r2SCAN gives ZrTiMoIr in F-43m a density of states within about 0.4 eV of the Fermi level of 0.727 states/eV per atom.
LDA gives the (010) dicopper tin trisulfide surface in #44 (film thickness 22.8 Å) a work function of 5.0 eV.
MACE-MPA-0 (machine-learned potential) gives Fe1 Ge1 Nb1 Sc1 Si1 in #8 a transverse speed of sound in a polycrystal of 3.343 km/s and an elastic Debye temperature of 443.2 K.
PBEsol gives a neutral vacancy on the N sublattice in Hf6 In1 N1 in #148 (periodic cell with 32 atoms) a density of states within about 0.4 eV of the Fermi level of 0.863 states/eV per atom.
As measured, Fe2 O1 Se2 Sr1 (Pmmn) has a = 3.991 Å (10 K, neutron powder diffraction, on the paper's own axes). r2SCAN predicts that Fe2 O1 Se2 Sr1 in #59 (remark: not the ground state) has a lattice constant a of 3.916 Å, a lattice constant b of 9.533 Å and a lattice constant c of 6.669 Å.
r2SCAN+rVV10 predicts that the (001) Cr2 Pt8 V1 surface in #71 (film thickness 17.3 Å) (remark: doubtful: it includes the strain energy of another functional's geometry) has a surface energy of 2.4 J/m².
HSE06 gives BaNiPdP4 in I-4m2 a computed band gap of 0.0 eV.
PBEsol+DMFT gives a (0001) thin film of Fe7 Ni2 (~7 Å thick ({111} of the parent cubic lattice), outermost Fe replaced by Ru) a largest lasting moment of a d shell in the paramagnet of 1.934 μB and a largest instantaneous moment of a d shell of 2.440 μB.
r2SCAN gives an Al-on-Si substitution in scandium monosilicide in #62 (1 in every 16 substituted) a lattice constant a of 7.413 Å, a lattice constant b of 3.684 Å, a lattice constant c of 5.357 Å, a mean distance from the doped site to its 2 nearest neighbours of 2.456 Å and a change in volume per atom of 0.998 %.
r2SCAN gives a Pt-on-Al substitution in manganese aluminum in #123 (1 in every 16 substituted) (remark: doubtful: it includes the strain energy of another functional's geometry) a substitution energy of -0.7 eV.
DSH predicts that WAlO4 in C2/m has a computed widest gap near the Fermi level of 2.951 eV and a computed gap between filled and empty levels of 2.951 eV.
PBEsol predicts that the (100) Al2 As1 In3 P4 surface in #5 (film thickness 13.6 Å) has a surface energy of 1.3 J/m².
mTASK predicts that the (10$\bar{1}$0) epsilon-indium sulfide surface (film thickness 7.6 Å) has an ionization potential of 6.8 eV.
HSE06 predicts that Ca2 Ni3 Pt1 in #166 has a density of states within about 0.4 eV of the Fermi level of 0.424 states/eV per atom.
r2SCAN gives a neutral Co vacancy in RuCo2CuAl4 in R-3m (32-atom cell) a density of states within about 0.4 eV of the Fermi level of 0.471 states/eV per atom.
PBEsol gives Nb1 Ta6 in #148 a density of states within about 0.4 eV of the Fermi level of 1.319 states/eV per atom.